Simulation summary

[HSE06] rhombohedral Hf5Al2N3 (R-3m), uniaxially strained by +1% along [11-20]: calculated E_gap = 0.00 eV
[r2SCAN+rVV10] Ti4S4Se3Te (P3m1) (remark: doubtful: it includes the strain energy of another functional's geometry): formation energy per atom = -1.37 eV per atom
[PBEsol] orthorhombic ordered Ge0.5Si0.5O2 (Fdd2), uniaxially strained by +1.5% along [001]: effective mass of electrons = 0.50 m₀
[rVV10] cubic C4H12Br4FeP (F-43m), pressure: 1 GPa: effective mass of electrons = 9.17 m₀
[HSE06] chalcopyrite copper gallium disulfide, uniaxially strained by -0.75% along [100]: effective mass of electrons = 0.20 m₀ [expt.: unstrained CuGaS2 (I-42d): electron mass = 0.13 m_e (phase-shift-difference)]
[SOGGA] tetragonal SrMoAsO2 (P4/mmm): cell volume per atom = 16.1 A^3/atom
[PBEsol] Gd2C (R-3m), -3% uniaxial strain along [0001]: avg. transverse strain ε_T = 0.379 %
[HSE06] AlB2-type chromium diboride (P6/mmm): calculated E_gap = 0.00 eV [expt.: band gap = 0 eV (a metal, no gap)]
[MACE-MPA-0+D3(BJ) (machine-learned potential)] orthorhombic BiSbOS2 (Cmc21): cell volume per atom = 21.3 A^3/atom
[PBEsol+DMFT] K2CuC2O6 (Fdd2): largest paramagnetic-state d-shell local moment at long times = 0.839 μB, largest instantaneous d-electron local moment = 0.929 μB
[PBE0] tetragonal BaCuTeF (P4/nmm), at the lattice parameters of BaCuSeF: calculated smallest direct gap = 2.417 eV [expt.: unstrained BaCuTeF (P4/nmm): band gap = 2.3 eV (298 K, bulk sample)]
[rMS-RPBEl] GeSe (P63/mmc), at 1 GPa: cell volume per atom = 22.4 A^3/atom [expt.: GeSe (Pnma) at ambient pressure: volume = 22.91 Å³/atom (diffraction)]
[HSE06] tetragonal Pb2CuFeO3S (P4/nmm): largest local spin magnetic moment μ_spin = 4.169 μB
[r²SCAN] Hf2Ni3Si4 (P-3m1): formation energy per atom = -0.42 eV per atom
[LDA] TaCu2 (Fmmm): average DOS within approximately ±0.4 eV of the Fermi level = 0.746 states/eV per atom
[PBEsol] Rb4ZnCdGeSn (Cm), Cm order with 67% unlike pairs: formation energy per atom = -0.13 eV per atom
[r²SCAN] monoclinic NbVB2 (P21/m), P21/m ordering, 60% unlike pairs: cell volume per atom = 10.3 A^3/atom
[MS2] tetragonal Fe4Ir (I4/m): magnetization M = 2.08 Bohr magnetons per atom
[PET-OMat-S (machine-learned potential)] tetragonal TaAu5 (P4/mmm), uniaxially strained by -0.75% along [100]: cell volume per atom = 17.9 A^3/atom
[PET-MAD-S 1.6 (machine-learned potential)] pyrite platinum pernitride, (001) in-plane biaxial strain of +0.8%: cell volume per atom = 9.5 A^3/atom
[LDA] CoAgPtNiAl4 (Pmmm): magnetization M = 0.00 Bohr magnetons per atom
[GFN1-xTB (tight binding)] B20 cobalt monosilicide (P213), (110) in-plane biaxial strain of -3%: cell volume per atom = 11.2 A^3/atom
[HSE06] tetragonal K2GeI4 (I4/mmm): calculated smallest direct gap = 1.117 eV
[LDA] monoclinic ScIn2AlGaN5 (Cm): formation energy per atom = -0.95 eV per atom
[PBEsol] orthorhombic Cs3AgH4 (Imm2) (remark: doubtful): orientationally averaged effective hole mass (harmonic average) = 1.095 m₀
[HSE06+D3(BJ)] monoclinic C16H6Cl2N4 (P21/c), pressure: 6 GPa: cell volume per atom = 9.0 A^3/atom [expt.: C16H6Cl2N4 (P21/c) at ambient pressure: volume = 11.69 Å³/atom (296 K, diffraction)]
[PBEsol] monoclinic InAl4BN6 (Cm): median photon energy hν for optical transitions = 7.761 eV
[r²SCAN] trigonal Pt3Ir2Co5 (P3m1), (0001) in-plane biaxial strain of +2.25%: average DOS within approximately ±0.2 eV of the Fermi level = 0.956 states/eV per atom, spin polarization near the Fermi level = -36.73 %, largest local spin magnetic moment μ_spin = 2.078 μB, average in-plane stress (σ_xx + σ_yy)/2 (tensile > 0) = 8.782 GPa
[HSE06] Sr2TaNbN2O4 (P4bm): formation energy per atom = -2.45 eV per atom
[HSE06] CsSnPBr6 (P312): cell volume per atom = 41.1 A^3/atom
[r²SCAN] orthorhombic HfNb2Ta6C6 (Immm): average DOS within approximately ±0.4 eV of the Fermi level = 0.412 states/eV per atom
[SCAN+rVV10] triclinic PN2Cl5 (P1) (remark: doubtful): effective mass of electrons = 3.06 m₀